First-principles data

* BaAlGeH in P3m1: DFT (PBEsol) (remark: without LO-TO splitting) highest optical phonon frequency at Γ 1247 cm^-1; vs lab value: highest zone-centre phonon 1250 cm⁻¹ (powder, infrared and inelastic neutron scattering)
* GaAlO3 in P21, +1.5% uniaxial strain along [100], other dimensions held: DFT (PBEsol) (remark: doubtful) hole effective mass (harmonic mean over directions) 4.029 m_e